First-principles data

GaAl₂B₂N₅ in Cm, +2% uniaxial strain along [001] | r²SCAN | calculated direct band gap: 3.625 eV
2H-tungsten diselenide in P6₃/mmc, +3.6% biaxial strain in the (0001) plane | PBE+D3(BJ) | elastic strain energy: 34.44 meV per atom | average of the two in-plane principal stresses (tension taken as positive): 7.346 GPa
B1 lithium bromide | GGA-PBE | static dielectric constant ε0: 17.6 [measured: static permittivity = 13.25]
In₂GeSiO₇ in Cm | SevenNet-l3i5 (machine-learned potential) (remark: without LO-TO splitting) | highest optical phonon frequency at Γ: 1031 cm⁻¹
Co2P in Fm-3m | PET-OMat-S (machine-learned potential) | bulk modulus B0: 220 GPa
Sr₂HfTiN₄ in C2/m | SevenNet-l3i5 (machine-learned potential) | bulk modulus B0: 138 GPa
ZrGeSiO₆ in P2 | r²SCAN (remark: doubtful) | directional harmonic mean hole mass ⟨1/mh*⟩⁻¹: 2.632 m_e
Co₅Pd₃ in C2/m | vdW-DF-cx | DOS within ~0.2 eV of EF: 1.019 states/eV per atom | spin polarization P close to the Fermi level: -73.82 % | maximum atom-resolved spin moment: 1.817 Bohr magnetons
BiPbO₂ in P6₃/mmc | MACE-MPA-0 (machine-learned potential) | lowest optical-branch frequency at the BZ center (negative for an imaginary mode): 19.97 cm⁻¹
AgYO2 in R-3m | GGA-PBEsol | lowest optical-branch frequency at the BZ center (negative for an imaginary mode): 44.91 cm⁻¹
K2NaGaP2 in Ibam, +3% uniaxial strain along [010] | PBE+D4 | cell volume per atom: 25.6 Å3/atom [measured: unstrained K2NaGaP2 (Ibam): volume = 25.56 Å³/atom (diffraction)]
zinc(II) oxide (ZnO) in P6₃/mmc | MACE-MPA-0+D3(BJ) (machine-learned potential) | heat of formation: -1.29 eV per atom [measured: ZnO (wurtzite, P63mc): formation enthalpy = -350.5 kJ/mol (298.15 K)]
indium(III) oxide (In₂O₃) in C2/m | GGA-PBEsol | calculated electronic band gap: 0.68 eV [measured: In2O3 (cubic bixbyite, Ia-3): optical gap = 3.75 eV]
FeSe in P63/mmc, +1.5% uniaxial strain along [1-100] | GGA-PBEsol | cell volume per atom: 14.8 Å3/atom [measured: unstrained FeSe (P63/mmc): volume = 17.02 Å³/atom (diffraction)]
HfRu2TiO8 in P4mm | SevenNet-l3i5 (machine-learned potential) | cell volume per atom: 9.9 Å3/atom
InGa₃O₆ in R3, +1.2% uniaxial strain along [0001] | HSE06@PBE | calculated direct band gap: 3.472 eV [measured: In0.5Ga1.5O3 (alloy, monoclinic beta-Ga2O3 type (dominant), C2/m): band gap = 4.55 eV (film)]